Calculated properties

crystal & symmetry & method & stiffness matrix element C33 [GPa] & stiffness matrix element C44 [GPa] & stiffness matrix element C66 [GPa] & measured \\
\hline
wurtzite BeO & - & rVV10 & 468 & 137 & 158 & C33 = 490 GPa (from X-ray data), C44 = 147.7 GPa (single crystal, 300 K), C66 = 152 GPa (single crystal) \\
ZnTe & F-43m & r2SCAN0 & 74.3 & 34.7 & 34.7 & C44 = 31.2 GPa (300 K) \\
CuSe3Br & Pmna & OFR2 & 57.7 & 14.2 & 7.8 & - \\
zinc-blende GaP & F-43m & vdW-DF3-opt2 & 127 & 65.1 & 65.1 & C44 = 70.47 GPa (zincblende, single crystal, 300 K, n-type, 1-8e16 cm-3) \\
delta-WC & - & B3LYP & 988 & 305 & 245 & C33 = 972 GPa (single crystal, ultrasonic pulse-echo), C44 = 328 GPa (single crystal) \\
α-Sb2Te3 & - & OFR2 & 18.2 & 11.8 & 25.1 & - \\
tetragonal PbWO4 & - & vdW-DF2 & 86.9 & 24.7 & 35.2 & - \\
C11b WSi2 & - & optB88-vdW & 502 & 187 & 189 & C33 = 552.3 GPa, C44 = 211.6 GPa, C66 = 217.5 GPa \\
body-centered orthorhombic BeH2 & - & revPBE+D3 & 99.9 & 34.8 & 30.8 & - \\
D88 Ti5Si3 & - & PBEsol & 284 & 99.3 & 89.5 & C33 = 268 GPa (hexagonal Ti5Si3, 298 K), C44 = 93 GPa (hexagonal Ti5Si3, 298 K), C66 = 89.3 GPa (single crystal, rectangular parallelepiped resonance) \\
fluorite UO2 & - & r2SCAN+rVV10 & 376 & 69.7 & 69.7 & C44 = 59.7 GPa (experiment of Fritz) \\
zircon-type YCrO4 & - & HSE06 & 328 & 52.8 & 18.0 & - \\
rock-salt SrO & Fm-3m, no. 225 & r2SCANh & 187 & 56.4 & 56.4 & C44 = 59 GPa (rock salt, single crystal) \\
fluorapatite (Ca5(PO4)3F) & - & revTPSS & 178 & 37.1 & 49.0 & C33 = 185 GPa (fluorapatite, single crystal, 298 K, natural Durango crystal, adiabatic, ultrasonic pulse superposition), C44 = 44.3 GPa (apatite), C66 = 49.5 GPa (fluorapatite, single crystal, 298 K, natural crystal, ultrasonic pulse superposition) \\
C15 ZrCr2 & Fd-3m & BEEF-vdW & 247 & 58.4 & 58.4 & - \\
Be3Al2Si6O18 & P6/mcc & vdW-DF2 & 256 & 60.0 & 83.4 & C33 = 265 GPa (beryl, single crystal, 298 K, sea green beryl), C44 = 66.1 GPa (hexagonal, single crystal, 298 K), C66 = 86.6 GPa (beryl, single crystal, bending and twisting rods) \\
δ′-LiAl3 & Pm-3m, no. 221 & LAK & 162 & 49.9 & 49.9 & - \\
matlockite-type BaClF & P4/nmm, no. 129 & HSE06 & 61.2 & 19.6 & 21.8 & C33 = 65.6 GPa (sound velocities), C44 = 20.4 GPa (sound velocities), C66 = 23.8 GPa (sound velocities) \\
defect stannite HgIn2Te4 & - & r2SCAN+D4 & 38.9 & 18.7 & 25.7 & C33 = 44.7 GPa (defect stannite, single crystal, 77 K, ultrasonic), C44 = 21.4 GPa (defect stannite, single crystal, ultrasonic pulse superposition), C66 = 24.1 GPa (defect stannite, single crystal, ultrasonic pulse superposition) \\
K2SO4 & Pnma & MS2 & 56.6 & 10.6 & 19.1 & - \\
NaCl-type SrSe & - & r2SCAN & 103 & 23.0 & 23.0 & - \\
rock-salt BaS & - & MS2 & 99.7 & 19.2 & 19.2 & - \\
portlandite Ca(OH)2 & - & vdW-DF3-opt2 & 50.6 & 13.4 & 37.1 & C33 = 35.4 GPa (single crystal, Brillouin scattering), C44 = 12 GPa (single crystal, Brillouin scattering), C66 = 31.55 GPa (portlandite) \\
Mn2SiO4 & Pnma & r2SCAN & 255 & 49.8 & 39.7 & - \\